Simulation summary

orthorhombic CrVO4 [No. 63]; r2SCAN+U; volume 11.5 Å3/atom [expt.: volume = 11.38 Å³/atom (diffraction)]
CrB2 [No. 166]; r2SCAN; volume 7.8 Å3/atom [expt.: CrB2 (P6/mmm): volume = 7.82 Å³/atom (diffraction)]
In2Si2O7 [No. 12]; r2SCAN; volume 12.0 Å3/atom [expt.: volume = 11.89 Å³/atom (300 K, diffraction)]
TaMoO5 [No. 15]; r2SCAN+U; volume 12.1 Å3/atom
Gd2S3-type Sc2O3 [No. 62]; r2SCAN; volume 10.3 Å3/atom [expt.: Sc2O3 (Ia-3): volume = 11.92 Å³/atom (diffraction)]
Ti5Te4 [No. 87], spin-paired calculation; r2SCAN+rVV10; volume 21.3 Å3/atom [expt.: Ti5Te4 (I4/m): volume = 21.65 Å³/atom (diffraction)]
Li2MgCl4 [No. 74]; r2SCAN+rVV10; volume 19.8 Å3/atom
K3MoF6 [No. 225]; r2SCAN+U; volume 18.3 Å3/atom
Nb3P2 [No. 62]; r2SCAN; volume 15.9 Å3/atom
KTl2ScF6 [No. 225]; r2SCAN; volume 18.2 Å3/atom
LiMn2(PO4)2·2H2O [No. 1]; r2SCAN+U; volume 9.9 Å3/atom
CuNbF6 [No. 148]; r2SCAN+rVV10; volume 13.0 Å3/atom
Nb2Mn3Ni [No. 194]; r2SCAN; volume 14.2 Å3/atom
K2Na(O2)2 [No. 72]; r2SCAN; volume 15.0 Å3/atom
Ga2SiSe [No. 33]; r2SCAN+rVV10; volume 22.9 Å3/atom
Cu3InO6 [No. 65]; r2SCAN+U; volume 10.4 Å3/atom
CaLaMgSbO6 [No. 7], spin-paired calculation; r2SCAN; volume 12.3 Å3/atom
Cs2CaBr4 [No. 139]; r2SCAN+rVV10; volume 40.3 Å3/atom
γ-Fe; r2SCAN; volume 12.1 Å3/atom [expt.: volume = 11.58 Å³/atom (diffraction)]
Zn2InGaO5 [No. 194]; r2SCAN; volume 11.7 Å3/atom
CuMgInTe3 [No. 8]; r2SCAN+rVV10; volume 31.1 Å3/atom
AgCoPO4 [P-1]; r2SCAN+U+rVV10; volume 11.5 Å3/atom [expt.: volume = 11.54 Å³/atom (diffraction)]
U2PN2 [No. 164]; r2SCAN; volume 16.5 Å3/atom
Sr2(O2)F2 [C2/m]; r2SCAN; volume 15.7 Å3/atom